monoclinic InAlF6 (space group P2_1/c, No. 14)
functional: r2SCAN
volume: 12.9 Å³ per atom

triclinic O4N3H9S2 (space group P1, No. 1)
functional: r2SCAN+D4
volume: 9.8 Å³ per atom

orthorhombic FeS (iron(II) sulfide) (space group Imm2, No. 44)
functional: r2SCAN+rVV10
volume: 14.7 Å³ per atom
measured: FeS (P-62c): volume 15.10 Å³/atom (diffraction)

orthorhombic Li8Ag3O8 (space group Pmm2, No. 25)
functional: PBE
volume: 11.3 Å³ per atom

orthorhombic MnFeSe2 (space group Pccm, No. 49)
functional: r2SCAN+rVV10
volume: 22.3 Å³ per atom

cubic Rb2Ba2Te3 (space group I2_13, No. 199)
functional: r2SCAN+rVV10
volume: 41.3 Å³ per atom

Mn2CrWO6 (space group P1)
functional: r2SCAN+U
volume: 10.9 Å³ per atom

KMgAlF6 (space group P4/nmm)
functional: r2SCAN
volume: 12.5 Å³ per atom

MgBe2N2 (space group I4/mcm)
functional: r2SCAN+rVV10
volume: 11.5 Å³ per atom
measured: MgBe2N2 (P-3m1): volume 7.70 Å³/atom (diffraction)

Ca4Mn3O9 (space group Imm2)
functional: r2SCAN+U
volume: 11.8 Å³ per atom

triclinic RbK3SnO3 (space group P1, No. 1)
functional: r2SCAN
volume: 26.0 Å³ per atom

hexagonal GdRu3B2 (space group P6/mmm, No. 191)
functional: r2SCAN
volume: 13.2 Å³ per atom
measured: volume 13.17 Å³/atom (diffraction)

tetragonal Ti2MoCu (space group P4/mmm, No. 123)
functional: PBE
volume: 15.3 Å³ per atom

monoclinic Ni2PtP6 (space group P2_1, No. 4)
functional: r2SCAN
volume: 14.4 Å³ per atom

tetragonal Na4SiO4 (sodium orthosilicate) (space group P-42_1c, No. 114)
functional: PBE
volume: 13.2 Å³ per atom
measured: Na4SiO4 (P-1): volume 12.71 Å³/atom (diffraction)

hexagonal CsVCl3 (cesium vanadium trichloride) (space group P6_3/mmc, No. 194)
functional: r2SCAN+rVV10
volume: 26.5 Å³ per atom
measured: volume 26.79 Å³/atom (diffraction)

monoclinic PdICl (space group Pc, No. 7)
functional: r2SCAN+rVV10
volume: 27.1 Å³ per atom

orthorhombic TlPbVS4 (space group I222, No. 23)
functional: PBE
volume: 31.9 Å³ per atom

orthorhombic RbBiHf2O6 (space group Pmc2_1, No. 26)
functional: r2SCAN
volume: 14.4 Å³ per atom

orthorhombic TlCuOF (space group Ima2, No. 46)
functional: r2SCAN
volume: 15.3 Å³ per atom

tetragonal NaLa2Ni2N3 (space group I4/mmm, No. 139)
functional: r2SCAN
volume: 16.3 Å³ per atom

Na2WS4 (space group P-421c)
functional: PBE
volume: 29.3 Å³ per atom

Sr4CoO5 (space group P21/m)
functional: r2SCAN+U
volume: 16.1 Å³ per atom

orthorhombic Tl2CuMnCl6 (space group Cmcm, No. 63)
functional: r2SCAN+U
volume: 23.9 Å³ per atom